Within rVV10, YCl₃ (C2/m) is found to have a calculated min. direct gap of 4.38 eV.
Experiment gives CrB2 (P6/mmm) a C33 of 343.3 GPa (single crystal, 300 K, rectangular parallelepiped resonance), a C44 of 143.1 GPa (single crystal, 300 K, rectangular parallelepiped resonance) and a C66 of 233.2 GPa (single crystal, 300 K, rectangular parallelepiped resonance). Within RPBE, AlB2-type CrB2 (P6/mmm) is found to have a single-crystal elastic constant C33 of 396 GPa, a single-crystal elastic constant C44 of 141 GPa and a single-crystal elastic constant C66 of 227 GPa.
Within LAK, Tl₄Nb₂S₁₁ (P1̄) is found to have a ΔEf of -0.73 eV per atom.
Experimentally, RbCaF3 (Pm-3m) has a bulk modulus of 50.33 GPa (perovskite, 298 K, adiabatic, ultrasonic pulse). cubic RbCaF₃ was studied in DFT-PBE, where its bulk elastic modulus equals 47 GPa.
BaMn₂P₂ (I4/mmm) was studied in rev-vdW-DF2, where its G_iso equals 50.0 GPa, its E (polycrystalline average) equals 127 GPa, its polycrystalline Poisson's ratio ν equals 0.269, its single-crystal elastic constant C11 equals 150 GPa, its single-crystal elastic constant C12 equals 73.1 GPa and its single-crystal elastic constant C13 equals 65.7 GPa.
When Cs2Hg3S4 (Ibam) is measured, the volume is 29.19 Å³/atom (293 K, diffraction). Cs₂Hg₃S₄ (Ibam) was studied in DFT-PBE, where its mean atomic volume equals 31.4 Å³ per atom.
Experiment gives CdS (P63mc) a shear modulus of 15 GPa. Experiment gives CdS (hexagonal, P63mc) a Young's modulus of 42 GPa (polycrystal, 293 K) and a Poisson's ratio of 0.38 (293 K, polycrystal average from single-crystal data). zinc-blende CdS was studied in B3LYP, where its G_iso equals 19.4 GPa, its E (polycrystalline average) equals 52.0 GPa, its polycrystalline Poisson's ratio ν equals 0.337, its single-crystal elastic constant C11 equals 68.3 GPa, its single-crystal elastic constant C12 equals 45.7 GPa and its single-crystal elastic constant C13 equals 45.7 GPa.
Within diffusion Monte Carlo, CaAl4O7 (C2/c) (on the r2SCAN structure) is found to have a cohesive energy E_coh of 6.34 eV per atom.
Experiment gives AuSn4 (phase not stated) a formation enthalpy of -9.25 kcal/mol (298.15 K). Within r2SCAN+rVV10, corrected for spin-orbit coupling, eta-AuSn₄ (Ccce) is found to have a ΔEf of -0.01 eV per atom.
When Bi2Se3 (R-3m) is measured, the Debye temperature is 182 K. rhombohedral Bi₂Se₃ was studied in LAK, where its compressional wave velocity vp equals 2.66 km/s, its transverse sound velocity equals 1.53 km/s and its Debye characteristic temperature equals 151 K.
In the lab, CoSi (P213) shows a formation enthalpy of -24 kcal/mol (FeSi type). Within AM05, B20 CoSi (P213) is found to have a ΔEf of -0.78 eV per atom.
CsBi₄Te₆ (C2/m) was studied in r2SCAN+rVV10, where its ΔEf equals -0.44 eV per atom.
Within DFT (LDA), WCl4 (C2/m) is found to have a W spin magnetic moment ms of 0.00 μB.
When BaCuB2O5 (C2) is measured, the static permittivity is 7.3 (ceramic, microwave frequency). Within r2SCAN+D3, with HSE06's ε∞, BaCuB₂O₅ (C2) is found to have a static relative permittivity of 7.3.
When SnCl2 (Pnma) is measured, the band gap is 3.9 eV. Within SCAN, cotunnite-type SnCl2 (Pnma) is found to have a calculated min. direct gap of 3.57 eV.
Experiment gives MnFe2O4 (Fd-3m) a volume of 10.96 Å³/atom (diffraction). Within DFT-PBE, spinel MnFe2O4 (Fd-3m) is found to have a mean atomic volume of 10.8 Å³ per atom.
Within r2SCAN+rVV10, Hg₇InS₆Cl₅ (P1̄) is found to have a ΔEf of -0.62 eV per atom.
When CoP3 (Im-3) is measured, the bulk modulus is 152 GPa (skutterudite). Within revTPSS, CoP₃ skutterudite is found to have a bulk elastic modulus of 159 GPa.
ZnB₁₂O₁₄(OH)₁₀ (P2₁/c) (structure from r2SCAN with the rVV10 vdW correction) was studied in evGW0, where its calculated min. direct gap equals 9.93 eV.
In experiments on CsH (Fm-3m), the volume is 32.40 Å³/atom (diffraction). Within r2SCANh, rock-salt CsH (Fm-3m) is found to have a mean atomic volume of 32.4 Å³ per atom.
When AgCl (Fm-3m) is measured, the volume is 21.33 Å³/atom (diffraction). Within r2SCAN+rVV10, chlorargyrite (AgCl) is found to have a mean atomic volume of 20.8 Å³ per atom.
In the lab, FeSi2 (Cmce) shows a volume of 12.54 Å³/atom (diffraction). Within DFT-r2SCAN, FeSi₂ (Cmce) is found to have a mean atomic volume of 12.2 Å³ per atom.
In the lab, AuTeI (P21/c) shows an optical gap of 0.9 eV (approximate value, spectral reflectance). Within revPBE+D3, AuTeI (P2₁/c) is found to have a calculated min. direct gap of 0.55 eV.
Measurements on Ru2Si3 (Pbcn) find a volume of 13.45 Å³/atom (diffraction). Within OFR2, orthorhombic Ru₂Si₃ is found to have a mean atomic volume of 13.7 Å³ per atom.